Simulation summary

Compound	Symmetry	Case	Functional	Remark	top zone-centre optical mode [cm⁻¹]	observed
Zr3VN	Cmcm	-	PET-OMat-S (machine-learned potential)	without LO-TO splitting	497	-
CrSe2	P63/mmc	+1% biaxial strain in the (0001) plane	r2SCAN+rVV10	without LO-TO splitting	403	-
ZrS2	-	two-dimensional structure, +1.5% uniaxial strain along a shortest lattice vector	GFN1-xTB (tight binding)	without LO-TO splitting	279	-
HfZrO4	P-4m2	-	PBE	without LO-TO splitting	642	-
Ta2ReRu	Fm-3m	-	PBE	without LO-TO splitting	185	-
Pb3MgO4	P4/mmm	-	SevenNet-0 (machine-learned potential)	without LO-TO splitting	610	-
PdNi3Si4	Pm	-	MACE-MPA-0 (machine-learned potential)	without LO-TO splitting	374	-
Mg3SeTe2	P-6m2	-	PBE	without LO-TO splitting	310	-
Hf5TaN6	P2/m	-	PET-OMat-S (machine-learned potential)	without LO-TO splitting	531	-
scheelite-type RbO4I	-	-	PBE	without LO-TO splitting	810	highest zone-centre phonon = 853.3 cm⁻¹ (powder, 293 K, Raman)
ZnSiN2	P3m1	-1.2% biaxial strain in the (0001) plane	PBE	without LO-TO splitting	999	-
HfTiSi2O8	I-4m2	-	PBE	without LO-TO splitting	1024	-
WMo3	P2/m	-	SevenNet-l3i5 (machine-learned potential)	without LO-TO splitting	212	-
Ga2Al2Sb3As	Fmm2	-	PBEsol	without LO-TO splitting	338	-
Ba2YNbO6	Fm-3m	-2% biaxial strain in the (111) plane	PBEsol	without LO-TO splitting	828	unstrained Ba2YNbO6 (Fm-3m): highest zone-centre phonon = 806 cm⁻¹ (powder, Raman)
rock-salt ScAs	Fm-3m	-	PBE	without LO-TO splitting	233	-
Mg4SSe2Te	P3m1	-	PET-MAD-S 1.6 (machine-learned potential)	without LO-TO splitting	372	-
VFe2Al	Fm-3m	-2% biaxial strain in the (110) plane	PBE	without LO-TO splitting	403	-
HfPtSi	F-43m	on the lattice of TiPtSi	PBE	without LO-TO splitting	304	-
KNbS3	R3m	-	PBE	without LO-TO splitting	385	-
YTiAl2O6	R3	-	MACE-MPA-0 (machine-learned potential)	without LO-TO splitting	686	-
double perovskite Sr2MgWO6	I4/m	-3% biaxial strain in the (001) plane	PBE	without LO-TO splitting	841	unstrained Sr2MgWO6 (I4/m): highest zone-centre phonon = 857 cm⁻¹ (powder, Raman)
LaYN2	P4/mmm	-	MACE-MPA-0 (machine-learned potential)	without LO-TO splitting	349	-
Ta2O5	Cmmm	+1% biaxial strain in the (100) plane	PBE	without LO-TO splitting	817	-